Compound & Space group & System & observed & Method & Remark & Highest optical phonon frequency at Γ [1/cm] \\
\hline
In2AlGaS4 & Cm & +1% biaxial strain in the (010) plane & - & r2SCAN meta-GGA & without LO-TO splitting & 459 \\
B-V$_2$O$_5$ & - & +4.5% shear strain between [001] and [010] & unstrained V2O5 (layered V2O5 (PDF 41-1426), Pmmn): highest zone-centre phonon = 996 cm⁻¹ (powder, operando Raman spectroscopy) & r2SCAN meta-GGA & without LO-TO splitting & 976 \\
ordered In$_{0.2}$Ga$_{0.4}$Al$_{0.4}$P & I-4m2 & - & - & PET-MAD-S 1.6 (machine-learned potential) & without LO-TO splitting & 456 \\
Cu4 Mn1 Se4 & I-42m & at 8 GPa & - & r2SCAN meta-GGA & without LO-TO splitting & 286 \\
Fe2Si & P-3m1 & - & - & DFT (PBEsol) & without LO-TO splitting & 373 \\
L12 MnPt3 & Pm-3m & +2% biaxial strain in the (111) plane, other dimensions held & - & r2SCAN meta-GGA & without LO-TO splitting & 193 \\
2H-TaS2 & P63/mmc & -1.5% uniaxial strain along [11-20] & unstrained TaS2 (2H, P63/mmc): highest zone-centre phonon = 404 cm⁻¹ (single crystal, 300 K, Raman spectroscopy) & r2SCAN+D3(BJ) & without LO-TO splitting & 408 \\
Ba2HFI2 & P-4m2 & on the lattice of Ba2HFBr2 & - & r2SCAN meta-GGA & without LO-TO splitting & 844 \\
chalcopyrite CuGaTe$_2$ & I-42d & +1% uniaxial strain along [100] & - & DFT (PBEsol) & without LO-TO splitting & 204 \\
Cu3 W1 & Pm-3m & on the lattice of WRu3 & - & DFT (PBEsol) & without LO-TO splitting & 141 \\
alpha-NbPd$_3$ & - & - & - & DFT (PBEsol) & without LO-TO splitting & 211 \\
Cr2 O6 Sr3 & I4/mmm & - & - & rigid-ion Morse (force field) & without LO-TO splitting & 664 \\